formula; space group; system; experimental value; theory; remark; result
IrRh2Al3; C2/m; -; -; PET-OMat-S (machine-learned potential); -; lowest optical phonon at the zone centre (negative if imaginary) 111.9 cm⁻¹
Cu₆HfFeSb₄; I4mm, no. 107; -; -; MACE-MPA-0 (machine-learned potential); -; "highest zone-centre vibration of the computed cell 191.0 cm⁻¹; energy of mixing from Cu3FeSb2 and Cu3HfSb2 in the P4mm structure 26.53 meV/atom"
beta-GaN; -; Sn dopant on a Ga site (Sn_Ga), 1 out of 16; undoped GaN (zincblende, F-43m): band gap = 3.3 eV (low temperature); SCAN; -; "calculated widest gap near the Fermi level 1.680 eV; calculated gap between filled and empty levels 0.000 eV"
Bi₃SbI₁₂; R3, no. 146; -; -; AM05; doubtful: it includes the strain energy of another functional's geometry; energy of mixing from BiI3 and SbI3 in the R-3 structure 0.347 meV/atom
InAlGa₂S₆; Cm, no. 8; (010) surface, thickness t = 5.5 Å; -; PW91; -; electron affinity 4.2 eV
ScAl3O6; Cm; neutral Al vacancy (site 2 of 3), 30-atom cell; -; r2SCAN+D3(BJ); -; "net spin moment of the cell 3 μB; largest spin moment on one atom 0.625 μB"
hexagonal ZnTe; P6₃mc, no. 186; (11-20) surface, thickness t = 4.4 Å; ZnTe (P63mc): optical gap = 3.13 eV (nanostructure, 1.5 nm, (11-20) face, UV-Vis absorption); PBEsol; -; calculated smallest direct gap 2.688 eV
Ga3NO3; R-3m; neutral N vacancy, 28-atom cell, from the pure elements; -; RPBE; doubtful: it includes the strain energy of another functional's geometry; formation energy 3.0 eV
thortveitite-type Mg₂As₂O₇; -; (110) surface, thickness t = 5.2 Å; -; HSE06@PBE; doubtful: differences from other cells or methods may come from unequal k-meshes, smearings or other settings; calculated smallest direct gap 5.030 eV
SnSiC2; P63mc; -; -; RPBE; -; hole mass (harmonic mean over directions) 0.477 m_e
Mo₇W; Im-3m, no. 229; -; -; PBEsol; -; density of states within about 0.4 eV of the Fermi level 0.644 states/eV per atom
AgCuAl; Imm2; (100) surface, 7.6 Å film; -; r2SCAN+rVV10; doubtful: it includes the strain energy of another functional's geometry; surface energy 1.7 J/m²
MgZnO₂; R3m, no. 160; (11-20) surface, thickness t = 8.1 Å; -; HSE06@PBE; -; ionization potential 7.0 eV
NbP; I4₁md, no. 109; (110) surface, thickness t = 5.9 Å; -; RPBE; doubtful: it includes the strain energy of another functional's geometry; surface energy 2.0 J/m²
ZnSnN2; R3m; (11-20) surface, 6.8 Å film; -; LDA; -; surface energy 1.6 J/m²
NbTe₄; P4/mcc, no. 124; (110) surface, thickness t = 18.7 Å; -; PET-OMat-S (machine-learned potential); -; surface energy 0.1 J/m²
manganite (HMnO₂); -; N dopant on an O site (N_O) (3-fold site), 1 out of 16; -; r2SCAN; -; "lattice constant a 5.279 Å; lattice constant b 5.180 Å; lattice constant c 5.318 Å; mean distance from the doped site to its nearest neighbour 1.034 Å; change in volume per atom -1.949 %"
OsSe₂; -; (001) film, about 9 Å thick, with tellurium in place of the outermost selenium; -; optB88-vdW; -; electron affinity 4.5 eV
NaYBi; I4/mmm, no. 139; -; -; PBE; -; "lattice constant a 4.487 Å; lattice constant c 17.61 Å; density 6.011 g/cm³; mean distance to the nearest neighbour 3.159 Å; shortest distance between two atoms 3.152 Å"
NbSeSBr₂; C2/m, no. 12; P dopant on a S site (P_S), 1 out of 6; -; PBE+D3(BJ); -; "calculated widest gap near the Fermi level 0.448 eV; calculated gap between filled and empty levels 0.178 eV"
Cu3In2AlO6; -; (100) film, about 14 Å thick (on the ordered crystal's own axes); -; HSE06; -; electron affinity 5.3 eV
TiMoGe₂Si₂; C2, no. 5; (100) surface, thickness t = 6.3 Å; -; PBEsol; -; "mean distance to the nearest neighbour 2.544 Å; distance between the film's outermost nuclei 4.601 Å; shortest distance between two atoms 2.488 Å"
Zn4SSe3; R3m; -; -; PBEsol; -; "lattice constant a 3.934 Å; lattice constant c 38.57 Å; density 5.111 g/cm³; mean distance to the nearest neighbour 2.391 Å; shortest distance between two atoms 2.320 Å"
B₃N₂P; P3m1, no. 156; -; -; PET-OMat-S (machine-learned potential); -; bulk modulus 249 GPa
Sc₂In₂AlN₅; R3m, no. 160; neutral H at an interstitial site (Hᵢ), periodic cell with 40 atoms; -; PBEsol; -; largest shift of a host atom 0.352 Å
TiPtSe₃Te; Cm, no. 8; sheet, 4 layers thick; -; optB86b-vdW; doubtful; work function 4.7 eV
Fe; Fm-3m; -; Fe (Im-3m): volume = 11.78 Å³/atom (diffraction); PET-OMat-S (machine-learned potential); -; volume 10 Å³ per atom
AlGaPAs; Pmc21; -; -; B3LYP; doubtful: it includes the strain energy of another functional's geometry; energy of mixing from Al2PAs and Ga2PAs in the Pmc21 structure 2.381 meV/atom
InGaAl2P4; Cm; (010) surface, 4.0 Å film; -; PBEsol; -; ionization potential 5.7 eV
FeNiHf₂O₆; R3, no. 146; -; -; PBEsol; -; calculated band gap 0.0 eV
HfPt₃Se₄Te₄; P3m1, no. 156; sheet, 2 layers thick; -; HSE06; -; calculated smallest direct gap 0.816 eV
NbW₄; R-3m, no. 166; (0001) surface, thickness t = 13.9 Å; -; PBE; -; surface energy 3.4 J/m²